tetragonal Ba4CuZn in P4/mmm by hybrid DFT (HSE06) (remark: without LO-TO splitting) -> highest phonon wavenumber at q = 0 (without LO–TO splitting) 102 cm^-1
tetragonal K2MgPbTe4 in I-42m by PET-OMAD-S (machine-learned potential) (remark: without LO-TO splitting) -> highest phonon wavenumber at q = 0 (without LO–TO splitting) 233 cm^-1
triclinic ordered Y2Se2.5S0.5 in P-1 by DFT (r2SCAN) (remark: without LO-TO splitting) -> highest phonon wavenumber at q = 0 (without LO–TO splitting) 260 cm^-1
Sr3PBr3 in Pm-3m by DFT (PBEsol) (remark: without LO-TO splitting) -> highest phonon wavenumber at q = 0 (without LO–TO splitting) 192 cm^-1
orthorhombic PbCd2S2Se in Cmc21 by PET-MAD-S 1.6 (machine-learned potential) (remark: without LO-TO splitting) -> highest phonon wavenumber at q = 0 (without LO–TO splitting) 289 cm^-1
orthorhombic Sc3Hf2AlRh6 in Immm by MACE-MPA-0 (machine-learned potential) (remark: without LO-TO splitting) -> highest phonon wavenumber at q = 0 (without LO–TO splitting) 261 cm^-1
LaIr2B2N in I4/mmm by hybrid DFT (HSE06) (remark: without LO-TO splitting) -> highest phonon wavenumber at q = 0 (without LO–TO splitting) 1097 cm^-1
rhombohedral Hg3ZnSe2Te2 in R3m by PET-OMat-S (machine-learned potential) (remark: without LO-TO splitting) -> highest phonon wavenumber at q = 0 (without LO–TO splitting) 171 cm^-1
Ca2CoO3 in P-3m1, on the lattice of Ca2MnO3 by PET-OMat-S (machine-learned potential) (remark: without LO-TO splitting) -> highest phonon wavenumber at q = 0 (without LO–TO splitting) 487 cm^-1
tetragonal SrCd2PtPb in I4mm by hybrid DFT (HSE06) (remark: without LO-TO splitting) -> highest phonon wavenumber at q = 0 (without LO–TO splitting) 140 cm^-1
tetragonal NiCo2Cd3 in P4/mmm, lattice fixed to that of NiCo2Al3 by DFT (PBEsol) (remark: without LO-TO splitting) -> highest phonon wavenumber at q = 0 (without LO–TO splitting) 336 cm^-1
trigonal Sn3TeSe5 in P3m1 by rVV10 (remark: without LO-TO splitting) -> highest phonon wavenumber at q = 0 (without LO–TO splitting) 220 cm^-1
cubic Ni3SnN in Pm-3m, biaxially strained by +3% in the (111) plane, cell otherwise fixed by HISS (remark: without LO-TO splitting) -> highest phonon wavenumber at q = 0 (without LO–TO splitting) 503 cm^-1
trigonal TiSnS2Te2 in P3m1 by r2SCAN+D3(BJ) (remark: without LO-TO splitting) -> highest phonon wavenumber at q = 0 (without LO–TO splitting) 324 cm^-1
MgZrAuZn in F-43m, on the lattice of MgZrAuAg by WC (remark: without LO-TO splitting) -> highest phonon wavenumber at q = 0 (without LO–TO splitting) 240 cm^-1
MgZn3O4 in P-4m2, +1% biaxial strain in the (001) plane by DFT (PBEsol) (remark: without LO-TO splitting) -> highest phonon wavenumber at q = 0 (without LO–TO splitting) 584 cm^-1
NiO2F2 in P-1, +1.2% uniaxial strain along [010] by rVV10 (remark: without LO-TO splitting) -> highest phonon wavenumber at q = 0 (without LO–TO splitting) 1186 cm^-1
orthorhombic nickel monosilicide in Pmmn, shear strain of +2.25% between the [001] and [010] directions by DFT (PBEsol) (remark: without LO-TO splitting) -> highest phonon wavenumber at q = 0 (without LO–TO splitting) 418 cm^-1 [experiment: NiSi (Pnma): highest zone-centre phonon 398 cm⁻¹ (film, Raman scattering at room temperature)]
orthorhombic dicalcium cuprate in Immm, uniaxial [001] strain of +1.5%, laterally clamped by PET-MAD-S 1.6 (machine-learned potential) (remark: without LO-TO splitting) -> highest phonon wavenumber at q = 0 (without LO–TO splitting) 651 cm^-1 [experiment: unstrained Ca2CuO3 (Immm): highest zone-centre phonon 670 cm⁻¹ (powder, FTIR transmission)]
InAl2N3 in P-3m1, +1% uniaxial strain along [1-100] by DFT (PBEsol) (remark: without LO-TO splitting) -> highest phonon wavenumber at q = 0 (without LO–TO splitting) 696 cm^-1
tetragonal TaNi in P4/mmm, lattice fixed to that of TaPt by DFT (r2SCAN) (remark: without LO-TO splitting) -> highest phonon wavenumber at q = 0 (without LO–TO splitting) 145 cm^-1
tetragonal TiNbVBi in I4/mmm, biaxially strained by +1% in the (100) plane, cell otherwise fixed by DFT (r2SCAN) (remark: without LO-TO splitting) -> highest phonon wavenumber at q = 0 (without LO–TO splitting) 246 cm^-1
hexagonal Ti4C2SbTe in P-6m2 by DFT (PBEsol) (remark: without LO-TO splitting) -> highest phonon wavenumber at q = 0 (without LO–TO splitting) 595 cm^-1
trigonal HfSeTe in P-3m1 by BEEF-vdW (remark: without LO-TO splitting) -> highest phonon wavenumber at q = 0 (without LO–TO splitting) 206 cm^-1